Calculated properties

## MgAg2TiSe4 [I-4], +2.25% shear strain between [110] and [001]
hybrid DFT (HSE06) results
theoretical energy band gap: 2.0 eV

## monoclinic TaAgO3 [#12], -1.6% biaxial strain in the (010) plane
mBJ results
theoretical energy band gap: 2.9 eV

## hexagonal SnZnBa [#194]
optB88-vdW results
theoretical energy band gap: 0.0 eV

## TiCu5 [Cmmm], on the lattice of TiPt5
DFT-PBEsol results
theoretical energy band gap: 0.0 eV

## Al4N2PAs [R3m]
DFT (r2SCAN) results
theoretical energy band gap: 0.0 eV

## cubic InAuMg [#216]
MS0 results
theoretical energy band gap: 0.0 eV

## rhombohedral Sb3Te2 [#166]
WC results
remark: doubtful: it relaxed to a cell whose proportions differ from the given one's by over 8%
theoretical energy band gap: 0.0 eV

## Mg3AlN3 [P4/mmm]
hybrid DFT (HSE06) results
theoretical energy band gap: 0.0 eV

## orthorhombic InCuAuPd [#47]
hybrid DFT (HSE06) results
theoretical energy band gap: 0.0 eV

## HgZnSe2 [P-4m2], at 3 GPa
HLE17 results
theoretical energy band gap: 0.9 eV

## tetragonal AlB2N3 [#119], +1% biaxial strain in the (001) plane
hybrid DFT (HSE06) results
theoretical energy band gap: 4.6 eV

## tetragonal CoIrYSi2 [#119]
hybrid DFT (HSE06) results
theoretical energy band gap: 0.0 eV

## Ta2CuAl [I4/mmm]
DFT (r2SCAN) results
theoretical energy band gap: 0.0 eV

## Sn2Ge3C [P3m1], +1.2% biaxial strain in the (10-10) plane
hybrid DFT (HSE06) results
theoretical energy band gap: 0.0 eV

## LiFeF6 [R-3], +5.4% shear strain between [0001] and [11-20]
MS-PBEl results
theoretical energy band gap: 2.0 eV

## monoclinic MoAs2 [#12], +4.5% uniaxial strain along [001]
hybrid DFT (HSE06) results
theoretical energy band gap: 0.0 eV
observed: unstrained MoAs2 (C2/m): band gap = 0 eV (a metal, no gap)

## rhombohedral Zn4RbP3 [#166]
M06 results
theoretical energy band gap: 1.7 eV

## Ti2RhN [R-3m]
HISS results
theoretical energy band gap: 0.0 eV

## monoclinic ZnCd2MgSO3 [#6], +0.8% uniaxial strain along [010]
DFT-PBEsol results
theoretical energy band gap: 0.5 eV

## trigonal ordered Hf0.5Zr0.5N [#164]
hybrid DFT (HSE06) results
theoretical energy band gap: 0.0 eV

## Sr2Ni2Ru2Si3Ge [C2], +1.5% biaxial strain in the (001) plane
DFT-PBEsol results
theoretical energy band gap: 0.0 eV

## ScAuGe [P63mc], +0.5% uniaxial strain along [11-20]
hybrid DFT (HSE06) results
theoretical energy band gap: 0.0 eV

## tetragonal B2PAs [#122], +1.6% biaxial strain in the (100) plane
hybrid DFT (HSE06) results
theoretical energy band gap: 1.6 eV

## trigonal AlLuSi2 [#164]
hybrid DFT (HSE06) results
theoretical energy band gap: 0.0 eV

## In3Ga3As2Bi4 [Pmm2], on the lattice of In3Ga3As2Sb4
DFT (r2SCAN) results
theoretical energy band gap: 0.0 eV

## hexagonal SnCu [#191]
optB86b-vdW results
theoretical energy band gap: 0.0 eV

## tetragonal IrTa [#123]
vdW-DF3-opt2 results
theoretical energy band gap: 0.0 eV

## tetragonal Zn3RuY4 [#123]
rev-vdW-DF2 results
theoretical energy band gap: 0.0 eV

## Hf3ZrS8 [P2/m]
B3LYP results
theoretical energy band gap: 1.7 eV

## orthorhombic Ca3GeO [#74]
hybrid DFT (HSE06) results
theoretical energy band gap: 0.6 eV
observed: band gap = 0.8 eV (powder, diffuse reflectance)

## NiWSe4 [P2/c]
HSEsol results
remark: doubtful: a missing or small moment may come from starting with too little spin, or none
theoretical energy band gap: 0.0 eV

## cubic Al8Pt3Pd [#221]
hybrid DFT (HSE06) results
theoretical energy band gap: 0.0 eV